DFT results

Within DFT (PBE), Sc2Se3 (Pnma) is found to have a volume of 21.4 Å³/atom.
SnSb2Se2Te2 (R-3m) (-1.6% biaxial strain in the (0001) plane) was studied in DFT-LDA, where its volume equals 27.1 Å³/atom.
Sn6SSe5 (C2/m, #12) was studied in DFT (PBE), where its volume equals 27.3 Å³/atom.
Within PET-OMat-S (machine-learned potential), ordered Ni2Si0.25Ge0.75 (P-6m2, #187) (under an applied pressure of 4 GPa) is found to have a volume of 11.4 Å³/atom.
Within DFT (PBEsol), V2TiZrO8 (C222, #21) is found to have a volume of 11.7 Å³/atom.
Within SevenNet-0 (machine-learned potential), AgYAs2 (P4/nmm, #129) is found to have a volume of 20.8 Å³/atom.
PdSe (Fm-3m, #225) was studied in PET-OMAD-S (machine-learned potential), where its volume equals 17.5 Å³/atom. Experiment gives PdSe (P42/mbc) a volume of 19.50 Å³/atom (153 K, diffraction).
anatase TiO2 (I41/amd) was studied in rev-vdW-DF2, where its volume equals 11.5 Å³/atom. In experiments on it, the volume is 11.17 Å³/atom (diffraction).
Mn6AgZnN2 (P4/mmm) (+3% uniaxial strain along [110]) was studied in DFT-LDA, where its volume equals 10.6 Å³/atom.
rutile-type SiO2 (under uniaxial strain of -1.2% in the [110] direction) was studied in MACE-MPA-0 (machine-learned potential), where its volume equals 8.0 Å³/atom. Experimentally, unstrained SiO2 (P42/mnm) has a volume of 7.75 Å³/atom (diffraction).
ZrTa5C6 (P-3m1) (-3% biaxial strain in the (0001) plane) was studied in PET-OMat-S (machine-learned potential), where its volume equals 11.1 Å³/atom.
Within PET-OMat-S (machine-learned potential), Co4MoHf (F-43m, #216) is found to have a volume of 12.7 Å³/atom.
rutile HfO2 (biaxially strained by -3% in the (001) plane) was studied in PET-OMat-S (machine-learned potential), where its volume equals 12.2 Å³/atom. Experimentally, unstrained HfO2 (P21/c) has a volume of 11.53 Å³/atom (diffraction).
AlNi6Ru (P4/mmm, #123) was studied in DFT (PBE), where its volume equals 11.6 Å³/atom.
ZrGe3Si2N8 (C2, #5) (biaxially strained by -1.5% in the (001) plane) was studied in PET-OMAD-S (machine-learned potential), where its volume equals 11.0 Å³/atom.
MnSe (Cmc21) (-1% uniaxial strain along [010]) was studied in DFT (PBEsol), where its volume equals 23.0 Å³/atom. In experiments on unstrained MnSe (P63mc), the volume is 24.70 Å³/atom (diffraction).
Within GFN1-xTB (tight binding), zinc-blende InP (F-43m) (+2% uniaxial strain along [111]) is found to have a volume of 26.9 Å³/atom. Experimentally, unstrained InP (F-43m) has a volume of 25.41 Å³/atom (diffraction).
Within DFT (PBEsol), InIO3 (P63) is found to have a volume of 15.1 Å³/atom.
Within PET-MAD-S 1.6 (machine-learned potential), anatase-type ZrO2 (I4_1/amd, #141) (under uniaxial strain of -0.5% in the [001] direction) is found to have a volume of 14.4 Å³/atom. As measured, unstrained ZrO2 (P21/c) has a volume of 11.74 Å³/atom (diffraction).
Within DFT-LDA, ordered CoS0.5Se0.5 (P3m1, #156) is found to have a volume of 15.6 Å³/atom.
Within rSCAN, Cd3Na2Te4 (P-43m, #215) (under an applied pressure of 1.5 GPa) is found to have a volume of 33.0 Å³/atom.
CuPt3 (Pmmm, #47) was studied in DFT (PBEsol), where its volume equals 14.3 Å³/atom.
CoW5 (Cmmm, #65) (under an applied pressure of 7.5 GPa) was studied in CHGNet 0.3.0 (machine-learned potential), where its volume equals 15.1 Å³/atom.
PbBi2TiO6 (R3) was studied in LDA+U, where its volume equals 14.6 Å³/atom.